Q: What does DFT (r2SCAN) give for the (110) facet of BeZnS2 (Pmn21, #31) (9.7 Å thin film)?
A: The calculated minimum direct energy gap is 2.598 eV.

Q: What does DFT (r2SCAN) give for Ba3SeTe2 (P-3m1)?
A: The hole conductivity effective mass (directional harmonic mean) is 0.492 m_0.

Q: What does DFT (r2SCAN) give for La3Te4 (I-43d)?
A: The lattice parameter a is 9.717 angstrom.
Measurements on it find a = 9.628 Å (diffraction).

Q: What does DFT (r2SCAN) give for a Si atom occupying a Ga lattice site (SiGa) in ordered Sc0.5Ga0.5N (P3m1, #156) (1 of 9 replaced) (remark: doubtful)?
A: The cell spin magnetic moment is 0.034 μB and the maximum local spin moment is 0.001 μB.

Task: estimate the HSE06+D3 result for a sheet of PdSnS4 (P2/m) (2 layers).
Answer: average nearest-neighbor distance ⟨d_NN⟩ 2.409 angstrom, z_max − z_min of the atomic positions 8.511 angstrom and mean interlayer d-spacing 5.717 angstrom

Task: estimate the N12 result for a neutral In-on-Al antisite (InAl) (site 3 of 3) in ordered In0.125Ga0.5Al0.375Se (P3m1, #156) (64-atom supercell).
Answer: calculated maximum bandgap in the neighbourhood of the Fermi energy 1.202 eV and calculated energy gap between occupied and unoccupied states 1.202 eV

Q: What does DFT (r2SCAN) give for Nb2Cu (I4/mcm, #140)?
A: The volume per atom is 16.0 Å3/atom.

Q: What does DFT (r2SCAN) give for ordered Sr0.5Ca0.5ZnSn (P3m1, #156) (remark: doubtful: it relaxed to a cell whose proportions differ from the given one's by over 8%)?
A: The calculated bandgap energy is 0.00 eV.